| compound | symmetry | experiment | method | coefficient of linear thermal expansion parallel to c at 300 K (machine learning force field) [×10⁻⁶ K⁻¹] |
|---|---|---|---|---|
| ScNiCuGa | F$\bar{4}$3m | - | a learned potential, quasi-harmonic to first order, on a structure that the potential relaxed and DFT didn't | 16.0 |
| BeSiN$_2$ (beryllium silicon nitride) | Pmc2$_1$ | - | a learned potential, quasi-harmonic to first order, on a structure that the potential relaxed and DFT didn't | 3.0 |
| CuZr$_2$N$_3$ | R$\bar{3}$m | - | a learned potential, quasi-harmonic to first order, on a structure that the potential relaxed and DFT didn't | 0.7 |
| BeMnAl$_2$O$_6$ | Pnma | - | a learned potential, quasi-harmonic to first order, on a structure that the potential relaxed and DFT didn't | 5.8 |
| trirutile Al$_2$TeO$_6$ | - | - | a learned potential, quasi-harmonic to first order, on a structure that the potential relaxed and DFT didn't | 3.7 |
| WRe$_4$OsC$_3$ | P6$_3$mc | - | a learned potential, quasi-harmonic to first order, on a structure that the potential relaxed and DFT didn't | 4.6 |
| L12 ZrIr$_3$ | Pm$\bar{3}$m | - | a learned potential, quasi-harmonic to first order, on a structure that the potential relaxed and DFT didn't | 6.6 |
| olivine-type beryllium aluminium oxide | - | linear thermal expansion coefficient = 7.4 10⁻⁶/K (along c, 298 to 963 K, high-temperature X-ray diffraction) | a learned potential, quasi-harmonic to first order, on a structure that the potential relaxed and DFT didn't | 4.7 |
| MoTcP$_2$ | P$\bar{6}$m2 | - | a learned potential, quasi-harmonic to first order, on a structure that the potential relaxed and DFT didn't | 5.5 |